First-principles data

Compound & Symmetry & Case & Theory & Remark & Result & measured \\
\hline
InScN$_{2}$ & No. 156 & - & PET-MAD-S 1.6 (machine-learned potential) & - & mean atomic volume 15 Å³ per atom & - \\
SrTi2ZrO6 & P4/mmm & at 4 GPa & GGA-PBEsol & - & volume strain ε$_{V}$ -1.940 % & - \\
BiScSe$_{2}$Te & No. 160 & - & GGA-PBE & - & reciprocal of the direction-averaged inverse hole effective mass 0.399 m_e & - \\
SiGe & No. 8 & -0.8% [010] uniaxial strain & GGA-PBE & - & mean atomic volume 22 Å³ per atom & - \\
wurtzite GaP & - & - & GFN1-xTB (tight binding) & - & mean atomic volume 23 Å³ per atom & GaP (F-43m): volume = 20.24 Å³/atom (diffraction) \\
half-Heusler PtTiGe & - & (001)-plane biaxial strain: +1.6%, cell clamped out of plane & PBE+SOC & - & reciprocal of the direction-averaged inverse hole effective mass 0.661 m_e & - \\
Ni$_{2}$SbTe$_{2}$ & No. 194 & - & rev-vdW-DF2 & - & mean atomic volume 21 Å³ per atom & volume = 20.63 Å³/atom (diffraction) \\
ScYO$_{3}$ & No. 194 & -0.8% [1-100] uniaxial strain & GGA-PBE & - & average transverse strain 0.272 % & - \\
Al$_{6}$Co$_{2}$RhRu$_{3}$ & No. 8 & (001)-plane biaxial strain: -1.2% & PET-OMat-S (machine-learned potential) & - & total energy per atom referenced to zero strain 4.651 meV/atom; mean in-plane stress (negative in compression) -4.926 GPa & - \\
Zr3MoC4 & C2/m & +4.5% uniaxial strain along [001] & GGA-PBE & - & near-Fermi-level density of states (DOS, window half-width ≈ 0.2 eV) 0.366 states/eV per atom; total energy per atom referenced to zero strain 29.63 meV/atom; tension-positive uniaxial stress 16.75 GPa & - \\
La$_{2}$ZnP$_{2}$Te & No. 187 & - & GW (G0W0@PBEsol) & - & calculated minimum direct band gap 2.374 eV & - \\
zinc-blende AlN & - & (001)-plane biaxial strain: -0.8% & MEAM (force field) & - & total energy per atom referenced to zero strain 0.817 meV/atom; mean in-plane stress (negative in compression) -1.606 GPa & - \\
CuCoW & No. 151 & - & MACE-MPA-0 (machine-learned potential) & without LO-TO splitting & top zone-centre optical mode 215 cm^-1 & - \\
Al$_{3}$In$_{3}$N$_{5}$P & No. 156 & (0001)-plane biaxial strain: -0.75% & r²SCAN & - & cell parameter a 3.414 Å; lattice constant c 16.96 Å; crystallographic density D$_{x}$ 5.103 g/cc; average nearest-neighbor distance 1.999 Å; distance from nitrogen to the closest atom in its first coordination shell 1.856 Å; maximum distance from N to its first-shell neighbors 2.192 Å & - \\
BiSbSe$_{2}$Te & - & two-dimensional structure, both in-plane lattice constants changed by +2% & GGA-PBE & - & ionization potential 5.8 eV & - \\
L12 AuPd$_{3}$ & - & (110)-plane biaxial strain: -2% & PET-OMAD-S (machine-learned potential) & - & total energy per atom referenced to zero strain 8.288 meV/atom; mean in-plane stress (negative in compression) -4.525 GPa & - \\